Simulation summary

| compound | symmetry | system | experimental value | theory | remark | result |
|---|---|---|---|---|---|---|
| MoFe2B4 | Immm | (001) surface, 18.8 Å film | - | PBEsol | - | DOS within ~0.2 eV of E$_F$ 0.511 states/eV per atom; DOS spin polarization near E$_F$ -54.31 %; maximum site-projected spin moment 1.649 μ_B |
| NaBeAs(11$\bar{2}$0) surface | P6$_3$/mmc | film thickness 5.7 Å | - | HSEsol | - | computed lowest direct band-gap energy E$_{dir}$ 1.931 eV |
| alpha-quartz SiO$_2$ | P3$_2$21 | - | volume 12.56 Å³/atom (diffraction) | BKS (force field) | - | V/N 13 Å3/atom |
| ordered In$_{0.25}$Ga$_{0.75}$Te$_{0.5}$Se$_{0.5}$ | P3m1 | neutral antisite indium on the tellurium sublattice (InTe) (next to 3 Ga), 32-atom supercell | - | PBE+D3 | doubtful | total spin moment m$_s$ of the cell 0.134 μ_B; maximum site-projected spin moment 0.033 μ_B |
| NiAs-type CrTe | P63/mmc | - | band gap 0 eV (B8_1 (NiAs type), metallic, no gap) | HSE03 | - | computed energy band gap 0.0 eV |
| ordered Sn$_{0.5}$Ge$_{0.5}$(11$\bar{2}$0) surface | P3m1 | d$_{slab}$ = 6.5 Å, hydrogen termination | - | PBEsol | - | conduction band minimum below the vacuum level 3.8 eV |
| TiTa$_2$N$_3$(001) surface | I4/mmm | film thickness 19.5 Å | - | LDA | - | work function Φ 3.3 eV |
| PbCdTe$_2$ | R$\bar{3}$m | substitutional bromine on the tellurium site (BrTe), substitution level 1/14 | - | PBEsol | - | substitution energy E$_{sub}$ -0.9 eV |
| rutile-type ZrO2 | P42/mnm | (001) surface, 9.7 Å film | - | PBE | - | ionization potential 5.8 eV |
| TiO$_2$(B) | C2/m | (110) slab, film thickness 10.7 Å | bulk TiO2 (anatase, I41/amd): smallest direct gap 3.5 eV | HSE06 | - | computed lowest direct band-gap energy E$_{dir}$ 4.396 eV |
| fcc Au | - | substitutional silver dopant (AgAu), substitution level 1/27 | - | PBE | - | a 4.155 Å; average distance from the dopant site to its 12 nearest neighbors 2.931 Å; ΔV/V (per-atom volumes) -0.075 % |
| Co3Ge2 | P-6m2 | (11-20) surface, 7.8 Å film | - | PBE | - | magnetic moment 0.5 Bohr magnetons per atom |
| ordered Al$_{1.5}$Ga$_{0.5}$O$_3$ | Cm | substitutional germanium on the aluminum site (GeAl) (site 3 of 3), substitution level 1/12 | - | PBE | - | total spin moment m$_s$ of the cell 0.926 μ_B; maximum site-projected spin moment 0.147 μ_B |
| MnNiGe | P6$_3$/mmc | ε$_{biaxial}$ = -2%, strain plane (0001) in the ordered-cell basis | unstrained MnNiGe (NiAs type, P63/mmc): a = 4.06 Å | PBE | - | a 4.003 Å; c-axis lattice parameter 5.319 Å |
| AgIn$_2$ | - | thin (101)-oriented layer, with a thickness of about 9 Å | - | LDA | doubtful | DOS within ~0.2 eV of E$_F$ 0.388 states/eV per atom |
| WC-type MoP(11$\bar{2}$0) surface | - | film thickness 11.3 Å | - | PBE | - | surface energy per unit area 2.4 J m-2 |